[GGA-PBEsol] hexagonal Hf3Rh2PdAl3 [P-62m, No. 189]: V/N = 17 Å3/atom
[rVV10] monoclinic C6H15N3O7 [P2_1, No. 4], P = 3 GPa: V/N = 8 Å3/atom [experiment: C6H15N3O7 (P21) at ambient pressure: volume = 8.63 Å³/atom (98 K, diffraction)]
[GGA-PBEsol] triclinic AgAlFBr3 [P1, No. 1]: V/N = 30 Å3/atom
[SevenNet-0 (machine-learned potential)] tetragonal Cs2N3Cl [P4/mbm, No. 127]: elastic constant C44 = 3.05 GPa, Poisson's ratio νH in the Hill approximation = 0.307, longitudinal wave speed cL in a polycrystal = 2.514 km s⁻¹, vt (polycrystal) = 1.325 km s⁻¹, Debye characteristic temperature from elastic data = 145.4 K
[RPA@r²SCAN] SiSe [Cmc21]: ΔHf = -0.4 eV/atom
[BEEF-vdW] Rh3Co5 [Pmm2]: total magnetic moment per atom = 1.3 μB per atom
[rev-vdW-DF2] AgCrP2S6 [P2/c], +2.4% uniaxial strain along [001] (remark: not the ground state; doubtful): hole effective mass mh* harmonically averaged over directions = 1.105 m₀
[LDA (VWN)] Mo2C [P-31m]: density of states within about 0.2 eV of the Fermi energy = 0.662 states/eV per atom
[GLLB-SC] monoclinic SbAsTe3 [Pm, No. 6], Pm-ordered, unlike-pair fraction 50%: calculated band gap = 0.4 eV
[TASK] Hf2SnS5Se [P3m1], +3% biaxial strain in the (0001) plane, other dimensions held: hole effective mass mh* harmonically averaged over directions = 0.407 m₀
[GGA-PBEsol] Y6As2Sb3Bi [C2/m]: density of states within about 0.4 eV of the Fermi energy = 0.165 states/eV per atom
[M06-2X] trigonal AlSiSb [P3m1, No. 156], ε_biax = +3% in the (11-20) plane, all other strains zero: calculated minimum vertical band gap = 2.189 eV